| formula | space group | system | theory | average volume per atom [Å3/atom] | observed |
|---|---|---|---|---|---|
| AgCu2Al | R3m | at 1.5 GPa | r²SCAN | 13.5 | - |
| InGaAlN3 | P3m1 | - | PET-OMat-S (machine-learned potential) | 12.8 | - |
| ZrPbO3 | Amm2 | +0.8% biaxial strain in the (001) plane | CHGNet 0.3.0+D3(BJ) (machine-learned potential) | 15.1 | unstrained ZrPbO3 (Amm2): volume = 14.36 Å³/atom (diffraction) |
| Zr2TiN3 | C2/m | - | PBE | 11.3 | - |
| TiPBr | P-6m2 | +1.5% biaxial strain in the (0001) plane | rVV10 | 24.0 | - |
| NbBiSr2O6 | Pmm2 | - | MACE-MPA-0 (machine-learned potential) | 17.5 | - |
| ordered Ge2.5Si1.5C | R3m | -3% biaxial strain in the (0001) plane | PBEsol | 16.5 | - |
| Ti2N2O | Cmc21 | - | SevenNet-0 (machine-learned potential) | 16.5 | - |
| cubic GeTe | Fm-3m | - | rev-vdW-DF2 | 26.8 | volume = 27.16 Å³/atom (diffraction) |
| TaZrBa2O6 | P4/mmm | -2% uniaxial strain along [100] | MACE-MPA-0 (machine-learned potential) | 14.6 | - |
| ordered ZnSe0.4Te0.6 | Cm | - | PBE | 27.0 | - |
| ordered Hf0.5Zr0.5NiSi2 | Pm | - | PBE | 14.4 | - |